Simulation summary

When Ga5PN3Sb [R3m] is calculated with GGA-PBEsol (remark: without LO-TO splitting), the top optical phonon is 686 cm-1.
We ran PET-OMAD-S (machine-learned potential) on Al2PSb [R-3m] and found that its shear modulus (Hill average) is 34.75 GPa, its Young's modulus (Hill average) is 91.01 GPa, its Poisson's ratio (Hill average) is 0.309, its longitudinal speed of sound in a polycrystal is 5.302 km/s, its transverse speed of sound in a polycrystal is 2.785 km/s and its elastic Debye temperature is 346.6 K.
When SbAsV2O8 [P2] is calculated with r²SCAN, the mean electron mass is 1.32 m_e.
When TiPtGe (titanium platinum germanide) [P63/mmc] is calculated with PBEsol+DMFT, the largest lasting moment of a d shell in the paramagnet is 0.287 μB, the largest instantaneous moment of a d shell is 1.649 μB and the mass enhancement of the quasiparticles is 1.257.
When GeSi3 [P3m1] (+1.2% equibiaxial strain in (0001)) is calculated with WC, the calculated band gap is 0.3 eV.
We ran GGA-PBEsol on Zn4SSe2Te [P-4m2] and found that its hole mass (harmonic mean over directions) is 0.237 m_e, its shear modulus (Hill average) is 28.33 GPa, its Young's modulus (Hill average) is 73.99 GPa, its elastic constant C11 is 110.3 GPa and its elastic constant C12 is 30.65 GPa.
When LiHSe (lithium hydrogen selenide) [P-1] (at the lattice parameters of InHSe) is calculated with rVV10, the lowest optical phonon at the zone centre (negative if imaginary) is -70.09 cm⁻¹.
We ran r²SCAN on intermetallic Pd3Zn [Pm-3m] and found that its volume is 15 Å³/atom.
We ran HISS on Sn2SiGeO8 [I-4m2] and found that its calculated band gap is 5.2 eV.
We ran GGA-PBEsol on Ti6PtGa [Pm-3] and found that its density of states within about 0.2 eV of the Fermi level is 1.292 states/eV per atom, its shear modulus (Hill average) is 60.93 GPa, its Young's modulus (Hill average) is 160.4 GPa, its elastic constant C11 is 243.8 GPa, its elastic constant C12 is 96.87 GPa and its elastic constant C44 is 53.77 GPa.
In experiments on C (R-3m), the volume is 8.74 Å³/atom (diffraction). We ran rev-vdW-DF2 on 3R graphite (carbon) and found that its volume is 9 Å³/atom.
We ran HISS on AgCuAsO4 [I-4] (remark: doubtful: it relaxed to a cell whose proportions differ from the given one's by over 8%) and found that its mean electron mass is 5.46 m_e.
When PtCuZn4 [C2/m] is calculated with r²SCAN, the mean distance from the Pt site to its 12 nearest neighbours is 2.675 Å.
We ran OFR2 on intermetallic WPt2In [P4/mmm] and found that its density of states within about 0.2 eV of the Fermi level is 0.617 states/eV per atom.
As measured, MgZnO2 (alloy, P63mc) has a band gap of 4.5 eV (film). When MgZnO2 (magnesium zinc oxide) [I41/amd] is calculated with HSEsol, the calculated band gap is 3.9 eV.
We ran HSE on Li2SnSSe2 [Imm2] (remark: without LO-TO splitting) and found that its top optical phonon is 349 cm-1.
We ran GGA-PBEsol on CsRbS2 [Pmc21] and found that its calculated band gap is 1.7 eV.
When KLaO2 (potassium lanthanum oxide) [R-3m] is calculated with PBE0@PBE, the calculated smallest direct gap is 6.186 eV.
We ran r²SCAN on Ca4SSe3 [Cmmm] (-3.6% biaxial strain in the (001) plane) and found that its static permittivity is 11.
When vacancy-ordered double perovskite rubidium hexabromotellurate [Fm-3m] is calculated with PET-OMat-S (machine-learned potential), the energy of formation is -1.2 eV/atom.
We ran DFT-LDA on antifluorite lithium oxide (+4.5% uniaxial deformation along [111]) and found that its mean electron mass is 0.50 m_e.
We ran DSH on Lu2CrO6 (lutetium chromium oxide) [I-42m] and found that its calculated smallest direct gap is 5.111 eV.
In the lab, GeS2 (I-42d) shows a volume of 22.88 Å³/atom (diffraction). When GeS2 (germanium disulfide) [Cmc21] is calculated with r²SCAN+rVV10, the volume is 20 Å³/atom.
When SrCu2O2 (strontium copper oxide) [I41/amd] (+1.5% biaxial strain in (001), no Poisson relaxation) is calculated with r²SCAN, the mean distance to the nearest neighbour is 1.970 Å, the shortest distance from Cu to its first shell of neighbours is 1.845 Å and the longest distance from Cu to its first shell of neighbours is 1.845 Å.
We ran optB88-vdW on SrPtSn3 [Fmm2] and found that its density of states within about 0.4 eV of the Fermi level is 0.368 states/eV per atom.
Measurements on CuFeS2 (I-42d) find a band gap of 0.53 eV. We ran HSE on CuFeS2 (copper iron sulfide) [C2] and found that its calculated band gap is 0.0 eV.
We ran N12 on Ag2ZnSiO4 [I-42m] and found that its calculated band gap is 0.9 eV.
When Ag2GeSTe2 [Cmc21] is calculated with r²SCAN (remark: doubtful: the gap is so narrow that the bands may be inverted), the hole mass (harmonic mean over directions) is 0.736 m_e.
When K2MgHfTe4 [I-42m] is calculated with B3PW91, the calculated smallest direct gap is 3.020 eV.
When GaPV2O8 [C2/m] is calculated with SevenNet-l3i5 (machine-learned potential), the shear modulus (Hill average) is 30.27 GPa, the Young's modulus (Hill average) is 81.61 GPa, the Poisson's ratio (Hill average) is 0.348, the longitudinal speed of sound in a polycrystal is 5.663 km/s, the transverse speed of sound in a polycrystal is 2.733 km/s and the elastic Debye temperature is 407.7 K.
We ran GGA-PBEsol on Mg6S2Te3Se [Cm] and found that its lowest optical phonon at the zone centre (negative if imaginary) is 33.06 cm⁻¹, its mean electronic relative permittivity is 5.136 and its long-wavelength refractive index (mean over directions) is 2.266.
We ran HSE on intermetallic CoPd7 [Fm-3m] (remark: doubtful) and found that its density of states within about 0.2 eV of the Fermi level is 0.485 states/eV per atom.